Computed values

Formula	Space group	System	Functional	Atomic volume [Å³ per atom]	observed
ZrTi3NbN5	I4mm	-	PET-OMat-S (machine-learned potential)	10.5	-
F6ScTl3	Fm-3m, cubic	-	PBE	20.5	-
cubic antiperovskite Ca3OSn	-	-	PBEsol	21.9	volume = 22.59 Å³/atom (diffraction)
LaO3Sc	R3c, rhombohedral	-	PBEsol	13.2	LaO3Sc (Pnma): volume = 13.31 Å³/atom (diffraction)
BiPbSbSn	R3m, rhombohedral	pressure: 1 GPa	PBE	33.8	-
Co2CuPd	P4mm, tetragonal	-	LDA	11.4	-
In2GaP2Sb	P3m1	-	LDA	26.1	-
BrNZr	Cmmm, orthorhombic	pressure: 6 GPa	PBE	18.5	BrNZr (Pmmn) at ambient pressure: volume = 21.37 Å³/atom (diffraction)